Calculations on Cs₃FeO₃ (space group C2/m) with r²SCAN+rVV10 yield a computed direct gap E_g^dir of 2.18 eV.
With r²SCAN, we obtain for RbCuMnS₂ (space group I4̄m2) a ΔE_f of -1.0 eV/atom.
In experiments on LaZn3P3 (P63/mmc), the band gap is 0.4 eV (hexagonal ScAl3C3-type, powder, UV-Vis diffuse reflectance). With HSE06, we obtain for LaZn₃P₃ (space group P6₃/mmc) a computed E_gap of 0.6 eV.
With r²SCAN+rVV10, we obtain for Ag3SeCl (space group R3) a magnetic moment of 0.0 μB per atom.